Task: estimate the vdW-DF2 result for β-TaNO (+1% (001) biaxial strain).
Answer: volume 11.6 Å³ per atom
Experimentally, unstrained TaNO (P21/c) has a volume of 10.76 Å³/atom (diffraction).

Q: What does HSE06 give for InTi<sub>2</sub>C (space group R3m)?
A: The lowest optical phonon at the zone centre (negative if imaginary) is 94.85 cm⁻¹.

Q: What does PBEsol give for W<sub>2</sub>VSi<sub>2</sub>C<sub>5</sub> (space group P3m1)?
A: The formation energy is 0.26 eV per atom.

Task: estimate the r²SCANh result for InAlP2 (space group P-4m2) (-3% biaxial strain in the (100) plane).
Answer: computed band gap 1.77 eV
Measurements on Al0.5In0.5P (alloy, F-43m) find a smallest direct gap of 2.69 eV (film, 5 K).

Q: What does r2SCAN give for BiZn4CsAs2 (space group P4/mmm, tetragonal) (at 0.5 GPa)?
A: The lowest optical phonon at the zone centre (negative if imaginary) is -42.31 cm⁻¹.

Q: What does PET-OMat-S (machine-learned potential) give for rocksaline MgMoN<sub>2</sub> (biaxially strained by +2.4% in the (11-20) plane, cell otherwise fixed) (remark: without LO-TO splitting)?
A: The highest zone-center phonon is 708 cm⁻¹.

Q: What does PBEsol give for CaTa2O6 (space group P-31m)?
A: The static dielectric constant is 20.2.
Experiment gives CaTa2O6 (phase not stated) a static permittivity of 21.2 (ceramic, microwave frequency).

Task: estimate the PBEsol result for Cr4AlInB4 (space group C2/m).
Answer: bulk modulus 220 GPa

Q: What does PBEsol give for MgSrCu<sub>2</sub> (space group P6<sub>3</sub>/mmc)?
A: The volume is 22.3 Å³ per atom.

Q: What does HSE06 give for CoPt5 (space group P-62m) (remark: doubtful: the run may have ended in a false, metastable or unconverged electronic or spin state)?
A: The lowest optical phonon at the zone centre (negative if imaginary) is -319.9 cm⁻¹.

Task: estimate the BEEF-vdW result for Pd<sub>2</sub>AgZn (space group Fm-3m) (under 16 GPa pressure).
Answer: computed band gap 0.00 eV

Task: estimate the SevenNet-0 (machine-learned potential) result for wurtzite SiC (-3% axial strain in the [0001] direction).
Answer: energy relative to the unstrained cell 11.07 meV/atom and uniaxial stress, positive in tension -11.23 GPa

Q: What does HSE06 give for PbCdSn<sub>2</sub>Se<sub>4</sub> (space group P2/m) (+1.5% axial strain in the [100] direction)?
A: The computed band gap is 0.00 eV.

Task: estimate the PBEsol result for LaRuNiP<sub>2</sub> (space group I-4m2).
Answer: density 7.264 g/cm³, mean distance to the nearest neighbour 2.452 Å, lattice constant a 3.782 Å, lattice constant c 11.53 Å and mean distance from the Ru site to its 4 nearest neighbours 2.287 Å

Task: estimate the r2SCAN result for MoSi<sub>2</sub>C<sub>3</sub> (space group P3m1).
Answer: density 4.658 g/cm³, mean distance to the nearest neighbour 1.909 Å, lattice constant a 3.100 Å, lattice constant c 8.060 Å and mean distance from the Mo site to its 4 nearest neighbours 2.041 Å

Task: estimate the PET-OMat-S (machine-learned potential) result for MgLaPt2P2 (space group P-3m1) (remark: without LO-TO splitting).
Answer: highest zone-center phonon 298 cm⁻¹